- B11 CuTi, (001) facet, 11.7-Å-thick slab: DFT-PBE work function 4.2 eV
- B1 tantalum(IV) carbide, (110) facet, 11.0-Å-thick slab: DFT-PBE work function 4.1 eV [experiment: TaC (Fm-3m): work function = 3.93 eV (298 K)]
- monoclinic Zr5HfN6 [No. 10], neutral point defect O_i, 24-atom supercell, referenced to the pure elements: DFT-PBEsol defect formation energy -0.2 eV
- WMoTe4, ultrathin sheet: rSCAN (remark: doubtful: it includes the strain energy of another functional's geometry) energy of mixing from MoTe2 and WTe2 as such sheets -0.805 meV/atom
- wurtzite aluminum monophosphide, (10-10) facet, 13.4-Å-thick slab: HSE06@PBE theoretical band gap 2.5 eV [experiment: bulk AlP (zincblende, F-43m): band gap = 2.43 eV (300 K, indirect)]
- rhombohedral Nb2Li16N8O [No. 148], point defect C_N (site 1 of 2), 1/8 substitution: mBJ net spin moment of the cell 1 μB, largest spin moment on one atom 0.407 μB
- defect chalcopyrite zinc gallium sulfide: PBE+D3 theoretical widest gap near the Fermi level 2.289 eV, theoretical gap between filled and empty levels 2.289 eV
- Ag3CuSn2 [Immm], (010) surface, 6.3 Å film: DFT (r2SCAN) (remark: doubtful) density of states within about 0.2 eV of the Fermi level 0.375 states/eV per atom
- monoclinic Ti2ZrHf2N5 [No. 12]: DFT-PBE density of states within about 0.4 eV of the Fermi level 0.384 states/eV per atom
- orthorhombic Si2CGe [No. 31], (100) facet, 6.7-Å-thick slab: DFT-PBEsol ionization potential 4.8 eV
- monoclinic Sn2Ge2SSe3 [No. 6], neutral point defect V_Se (site 3 of 6), 32-atom simulation cell: r2SCAN+rVV10 mean outward shift of the defect site's first shell of neighbours -0.370 Å, largest shift of a host atom 0.579 Å
- monoclinic SiGeN2O [No. 4], (100) facet, 9.7-Å-thick slab: HSE06@PBE theoretical band gap 4.1 eV
- rhombohedral SnSi3 [No. 166], neutral point defect V_Si (next to 3 Si and 1 Sn), 32-atom simulation cell: DFT (r2SCAN) (remark: doubtful: a label or description may not fit the structure that was computed) density of states within about 0.4 eV of the Fermi level 0.143 states/eV per atom
- hexagonal mercury(II) sulfide [No. 186], (10-10) facet, 7.2-Å-thick slab: DFT-PBEsol ionization potential 5.0 eV [experiment: HgS (phase not stated): ionisation energy = 5.9 eV (photoelectric threshold)]
- V2MnCo [P4/mmm]: DFT (r2SCAN) (remark: doubtful) density of states within about 0.2 eV of the Fermi level 0.547 states/eV per atom, mean Fermi velocity 3.029 10⁵ m/s, spin polarisation near the Fermi level 57.09 %, largest spin moment on one atom 1.379 μB
- rock-salt BaTe [Fm-3m]: GLLB-SC mean electron mass 0.37 electron masses
- orthorhombic VTa3O10 [No. 38], point defect Mo_Ta (site 3 of 3), 1/9 substitution: hybrid DFT (HSE06) (remark: doubtful) theoretical widest gap near the Fermi level 2.507 eV
- wurtzite magnesium monosulfide [No. 186], (10-10) facet, 3.5-Å-thick slab: DFT (r2SCAN) mean distance to the nearest neighbour 2.351 Å, distance between the film's outermost nuclei 1.544 Å, shortest distance between two atoms 2.351 Å
- trigonal Nb2Se3Te [No. 156], point defect Sb_Se (site 1 of 3), 8.33% Sb doping, +1% biaxial strain in the (0001) plane: PBE+D3(BJ) lattice constant a 3.507 Å, lattice constant c 12.33 Å, mean distance from the doped site to its 3 nearest neighbours 2.816 Å, change in volume per atom -0.598 %
- trigonal Al2Hf4CN [No. 164]: vdW-DF-C09 theoretical band gap 0.0 eV
- rhombohedral BiSbSe2Te [No. 160]: PET-OMat-S+D3(BJ) (machine-learned potential) (remark: without LO-TO splitting) top optical phonon 178 cm⁻¹ [experiment: highest zone-centre phonon = 186.6 cm⁻¹ (5 K, polarised Raman scattering)]
- BAs [P63/mmc], sheet, 3 layers: rev-vdW-DF2 electron affinity 5.1 eV
- tetragonal CaFCl [No. 129], point defect O_F, 12.5% O doping, +0.75% biaxial strain in the (001) plane: DFT (LDA) theoretical widest gap near the Fermi level 4.839 eV, theoretical gap between filled and empty levels 0.000 eV
- orthorhombic zinc germanium dinitride [No. 33]: MACE-MPA-0 (machine-learned potential) volume 12 Å³ per atom [experiment: volume = 11.40 Å³/atom (diffraction)]
- rhombohedral InGaAsSb [No. 160], neutral point defect Ga_i, 28-atom simulation cell: DFT-PBE largest shift of a host atom 0.188 Å
- rhombohedral Ga2TeSe [No. 160], ultrathin sheet, 2 monolayers: r2SCAN+D4 (remark: doubtful) ionization potential 5.0 eV
- monoclinic HfGeSi4N8 [No. 6]: DFT (LDA) (remark: doubtful: it includes the strain energy of another functional's geometry) energy of mixing from GeSi2N4 and HfSi2N4 in the Pm structure 21.01 meV/atom
- rhombohedral GaIn2ScO6 [No. 146]: SevenNet-0 (machine-learned potential) energy of formation -2.1 eV per atom
- rhombohedral RbCsH2 [No. 166], (11-20) facet, 8.8-Å-thick slab: DFT-PBE distance between the film's outermost nuclei 6.764 Å, shortest distance between two atoms 2.831 Å
- Si2GeN4 [P21/m], neutral N vacancy (site 4 of 4), 28-atom cell: DFT (LDA) theoretical widest gap near the Fermi level 1.284 eV, theoretical gap between filled and empty levels 0.000 eV
- fcc metallic silver, (001) facet, 16.2-Å-thick slab: DFT-PBEsol mean distance to the nearest neighbour 2.850 Å, distance between the film's outermost nuclei 14.11 Å, shortest distance between two atoms 2.835 Å
- tetragonal BiHfSrSb5 [No. 123]: PET-OMat-S (machine-learned potential) elastic constant C11 66.14 GPa, elastic constant C12 53.99 GPa, elastic constant C13 44.22 GPa, elastic constant C33 72.65 GPa, elastic constant C44 9.44 GPa, highest zone-centre vibration of the computed cell 111.5 cm⁻¹